DFT results

According to PBE+D3(BJ), CdO in P4/nmm has a theoretical band gap of 0.00 eV. When CdO (Fm-3m) is measured, the band gap is 0.8 eV.

At the rev-vdW-DF2 level, MgGeTe3 in Pm shows a theoretical band gap of 0.26 eV.

According to PBE, SrCaHf2O6 in P4/mmm (at 3 GPa) has a theoretical band gap of 3.74 eV.

At the LDA level, Hf2SSeTe2 in Cm (-3% biaxial strain in the (100) plane) shows a theoretical band gap of 0.00 eV.

According to r²SCAN0, cubic SrTiO3 has a theoretical band gap of 4.50 eV. As measured, it has a band gap of 3.2 eV (bulk).

At the HSE06@PBE level, TaNbO5 in Pm shows a theoretical band gap of 3.80 eV.

According to LAK, AlBN2 in P3m1 has a theoretical band gap of 5.37 eV.

According to PBEsol+D3, In3Al3P4As2 in Cm has a theoretical band gap of 1.45 eV.

At the HSE03 level, TiS2 in P-3m1 (on the lattice of ZrS2) shows a theoretical band gap of 0.76 eV. When unstrained TiS2 (P-3m1) is measured, the band gap is 0.2 eV (approximate, degenerate semiconductor).

According to PBEsol, a free-standing 2D crystal of In4N3Cl3 has a theoretical band gap of 1.01 eV.

At the HSEsol level, Mg2ZrTiS6 in R3 (-2% uniaxial strain along [11-20]) shows a theoretical band gap of 1.86 eV.

According to HSE06@PBE, Ba2BiTaS6 in Fm-3m has a theoretical band gap of 2.08 eV.

According to MS2, Rh in Fm-3m (at 5 GPa) has a theoretical band gap of 0.00 eV. Experiment gives Rh (Fm-3m) at ambient pressure a band gap of 0 eV (a metal, no gap).

According to r²SCAN, CoPd in R-3m (-1.5% uniaxial strain along [0001]) has a theoretical band gap of 0.00 eV. Experiment gives unstrained Pd0.5Co0.5 (alloy) a band gap of 0 eV (metallic, no gap).

According to B3LYP, ScNbO4 in P-4m2 (on the lattice of YNbO4) has a theoretical band gap of 3.59 eV. Experiment gives unstrained ScNbO4 (monoclinic wolframite-type, P2/c) a band gap of 4.8 eV (powder, UV-vis diffuse reflectance).

According to PBE+D3(BJ), zinc-blende GaP in F-43m has a theoretical band gap of 1.62 eV. As measured, it has a band gap of 2.25 eV (zincblende, 300 K).

At the PBE level, C14 TiMn2 (+3% uniaxial strain along [1-100], other dimensions held) shows a theoretical band gap of 0.00 eV.

At the PBEsol level, BiScN2 in C2/m shows a theoretical band gap of 0.32 eV.

At the HSE06 level, MnSe in P63/mmc (remark: not the ground state) shows a theoretical band gap of 0.00 eV. In the lab, MnSe (NaCl type, Fm-3m) shows a band gap of 2.5 eV.

At the HSE06 level, In2Ga2AlP5 in C222 shows a theoretical band gap of 2.17 eV.

At the rev-vdW-DF2 level, Mo2STe3 in P-6m2 (P3m1 order with 12% unlike pairs) shows a theoretical band gap of 0.00 eV.

According to BLYP, alpha-Ga4GeO8 (at 3 GPa) has a theoretical band gap of 1.65 eV.

At the HSE06@PBE level, TaSbO5 in Pm (-3% biaxial strain in the (001) plane) shows a theoretical band gap of 3.58 eV.

At the LDA level, TiNbSi4 in Amm2 (-4.5% biaxial strain in the (001) plane) shows a theoretical band gap of 0.00 eV.

At the GW (G0W0@PBE) level, TeO2 in Pmc2_1 shows a theoretical band gap of 4.27 eV. Experiment gives TeO2 (P41212) an optical gap of 3.69 eV (from a Tauc plot for an indirect gap, at room temperature, by diffuse reflectance, on a powder).

According to PBE, ScGa2N3 in P3m1 has a theoretical band gap of 1.99 eV.

According to HSE06@PBE, GaAlN2 in P3m1 (+1.5% biaxial strain in the (0001) plane) has a theoretical band gap of 3.61 eV.

According to HSE06@PBE, SnGe3Si2N8 in Pm (+2.4% uniaxial strain along [100], other dimensions held) has a theoretical band gap of 3.32 eV.

At the PBE level, Cd3ZnSeTe3 in R3m shows a theoretical band gap of 0.36 eV.

At the PBE+SOC level, a free-standing 2D crystal of SnGe5S3Se3 (remark: doubtful: the k-points may have missed a band edge, or a crossing of bands) shows a theoretical band gap of 1.09 eV.

At the LDA level, berthierite (FeSb2S4) (+2.4% biaxial strain in the (001) plane) (remark: doubtful: the gap is so narrow that the bands may be crossed or inverted) shows a theoretical band gap of 0.14 eV.

At the HSE06@PBE level, Cd2ZnTe3 in Imm2 shows a theoretical band gap of 1.60 eV.